Crystal  Symmetry  System  Theory  Remark  Highest-frequency Γ mode without LO–TO splitting [cm-1]  lab value
Ti2TaW5  C2/m  -  HSE06  without LO-TO splitting  299  -
CsKAu2F8  Imm2  keeping the CsRbAu2F8 lattice  PBEsol  without LO-TO splitting  584  -
MgHfNiZn  F-43m  -  LDA  without LO-TO splitting  291  -
ordered Mg0.5Hg0.5Te  P-4m2  biaxially strained by -1% in the (001) plane  r2SCAN  without LO-TO splitting  255  -
NiWO4  P2/c  -0.75% biaxial strain in the (010) plane  HSE06  not the ground state; without LO-TO splitting  922  unstrained NiWO4 (monoclinic wolframite, P2/c): highest zone-centre phonon = 892 cm⁻¹ (single crystal, 300 K, polarized Raman scattering)
Pt2Mo-type MoNi2  -  -  PBEsol  without LO-TO splitting  260  -
LiCuSc2S4  I-42m  -  PBEsol  without LO-TO splitting  356  -
CuSiNS  P6_3mc  -  BEEF-vdW  without LO-TO splitting  1250  -
epsilon-CoSi  -  +2.4% uniaxial deformation along [110]  GFN1-xTB (tight binding)  without LO-TO splitting  412  unstrained CoSi (P213): highest zone-centre phonon = 420 cm⁻¹ (single crystal, infrared reflectivity)
ordered In0.2Al0.8Sb  I-4  -  SevenNet-l3i5 (machine-learned potential)  without LO-TO splitting  274  -
Ba2LaTaO6  Fm-3m  -  PET-OMat-S (machine-learned potential)  without LO-TO splitting  789  -
TlInCd2F4Cl2  I4mm  -  r2SCAN  without LO-TO splitting  410  -